Simulation summary

MgTaIr2 [P4/mmm, no. 123] / SevenNet-l3i5 (machine-learned potential) (remark: without LO-TO splitting) / ω_max(Γ) 252 cm^-1
HgSb2S2Cl2 [C2/m, no. 12] / PET-OMat-S (machine-learned potential) (remark: doubtful: it relaxed to a cell whose proportions differ from the given one's by over 8%; without LO-TO splitting) / ω_max(Γ) 308 cm^-1
Mg2Sc6N [Fm-3m, no. 225] / r²SCAN (remark: without LO-TO splitting) / ω_max(Γ) 400 cm^-1
Y3LuB4 [Cm], -1.6% biaxial strain in the (001) plane / r²SCAN (remark: without LO-TO splitting) / ω_max(Γ) 995 cm^-1
YNbSi [P4/nmm] / PET-OMat-S (machine-learned potential) (remark: without LO-TO splitting) / ω_max(Γ) 298 cm^-1
gamma-TiAl [P4/mmm] / PET-MAD-S 1.6 (machine-learned potential) (remark: without LO-TO splitting) / ω_max(Γ) 335 cm^-1
Pd2Au [I4/mmm, no. 139] / PET-OMat-S (machine-learned potential) (remark: without LO-TO splitting) / ω_max(Γ) 182 cm^-1
Ta2Se3 [P2_1/m, no. 11], -2% (010) biaxial strain / PET-OMat-S (machine-learned potential) (remark: without LO-TO splitting) / ω_max(Γ) 281 cm^-1
In6PSb5 [C222, no. 21] / GAM (remark: without LO-TO splitting) / ω_max(Γ) 248 cm^-1
YPtNi [Imma, no. 74] / HSE06 (remark: without LO-TO splitting) / ω_max(Γ) 262 cm^-1
Ga3P2Sb [Cm, no. 8], with the lattice vectors of Ga3As2Sb / r²SCAN (remark: without LO-TO splitting) / ω_max(Γ) 336 cm^-1 [lab value: Ga3P2Sb (alloy, F-43m): highest zone-centre phonon 335 cm⁻¹ (film, Raman scattering)]
Cs4RbCuO2Se [P4/mmm] / r²SCAN (remark: without LO-TO splitting) / ω_max(Γ) 619 cm^-1
Ga2AsSb [P3m1, no. 156], under 4 GPa / r²SCAN (remark: without LO-TO splitting) / ω_max(Γ) 274 cm^-1
Ba3MgO [Pm-3m] / SevenNet-l3i5 (machine-learned potential) (remark: without LO-TO splitting) / ω_max(Γ) 99 cm^-1
L12 TiPd3, +1.5% (111) biaxial strain / SevenNet-l3i5 (machine-learned potential) (remark: without LO-TO splitting) / ω_max(Γ) 213 cm^-1
KLiCdO2 [P3m1, no. 156] / PBEsol (remark: without LO-TO splitting) / ω_max(Γ) 499 cm^-1
Na2TlInBr4 [P2/m, no. 10] / HSE06 (remark: without LO-TO splitting) / ω_max(Γ) 142 cm^-1
Ti4RhPd [P4/mmm] / PBEsol (remark: without LO-TO splitting) / ω_max(Γ) 324 cm^-1
GdVO4 [P4/nbm, no. 125], -3% strain applied along the [110] axis / r²SCAN (remark: without LO-TO splitting) / ω_max(Γ) 821 cm^-1 [lab value: unstrained GdVO4 (I41/a): highest zone-centre phonon 830 cm⁻¹ (Raman)]
BaSrSc2S6 [Cm] / PBEsol (remark: without LO-TO splitting) / ω_max(Γ) 425 cm^-1
VRuCo2 [P4/mmm, no. 123] / HSE06 (remark: without LO-TO splitting) / ω_max(Γ) 271 cm^-1
ζ′-Au5Sn / LDA (remark: without LO-TO splitting) / ω_max(Γ) 167 cm^-1
CsSbCl6 [R-3, no. 148], +1.2% (0001) biaxial strain / PBEsol (remark: without LO-TO splitting) / ω_max(Γ) 318 cm^-1
TiSi4C5 [I-4m2] / PBEsol (remark: without LO-TO splitting) / ω_max(Γ) 880 cm^-1